First-principles data

When Sc3InSe6 in R3 is calculated with PBEsol, the E_f is -1.35 eV atom⁻¹.

We ran OFR2 on BCNi2Rh4Sc2 in P4/mmm, tetragonal (superlattice, 1/1 stacking) (remark: doubtful: the average over energy may be far from the value at the Fermi level itself, and can even change the other way) and found that its electronic DOS in a window of about ±0.4 eV centered on the Fermi energy is 0.487 states/eV per atom.

Experimentally, CdTe (F-43m) has a volume of 34.01 Å³/atom (diffraction). When CdTe in P63/mmc, hexagonal is calculated with r2SCAN, the cell volume per atom is 28.5 Å³ per atom.

When CoHf2Pt in P21/m, monoclinic is calculated with PBEsol, the cell volume per atom is 16.8 Å³ per atom.

When a nanosheet of Ni2SnTe2 (parallel-stacked bilayer, Te on top of Te) is calculated with HSE06+D3(BJ), the workfunction is 5.17 eV.

We ran HSE06 on MgPb2SnSe4 in C2/m and found that its E_f is -0.73 eV atom⁻¹.

When CaPZn in C2/m, monoclinic is calculated with r2SCAN, the E_f is -0.89 eV atom⁻¹.

When La2Pd4Sb2AsP in P-4m2 (1 + 1 superlattice) is calculated with OFR2 (remark: doubtful: it includes the strain energy of another functional's geometry), the E_f is -0.99 eV atom⁻¹.

When Nb3Ta3Zn2 in R-3, rhombohedral (superlattice, 2/2 stacking) is calculated with r2SCAN, the electronic DOS in a window of about ±0.4 eV centered on the Fermi energy is 1.121 states/eV per atom.

We ran PBEsol on A15 GaV3 and found that its magnetization M is 0.16 μ_B/atom.

When Ta3Nb3GaPt in R-3 (2 + 2 superlattice) is calculated with r2SCAN, the electronic DOS in a window of about ±0.4 eV centered on the Fermi energy is 1.054 states/eV per atom.

In experiments on SiC (P63mc), the band gap is 3.26 eV (4H, 300 K). When 4H-SiC in P63mc is calculated with HSEsol, the computed E_gap is 3.10 eV.

We ran PET-OMat-S (machine-learned potential) on HfInTi3Zr3 in P-6m2, hexagonal (superlattice, 1/1 stacking) and found that its cell volume per atom is 20.8 Å³ per atom.

When 3R-NbS2 is calculated with rVV10, the C33 is 52.54 GPa, the C44 is 8.68 GPa and the Hill-averaged Poisson ratio is 0.292.

We ran rSCAN on AgTa3 in P4/mmm, tetragonal and found that its computed E_gap is 0.00 eV.

When BaFeO6RuSr in F-43m, cubic (superlattice, 1/1 stacking) is calculated with r2SCAN (remark: not the ground state), the E_f is -2.19 eV atom⁻¹.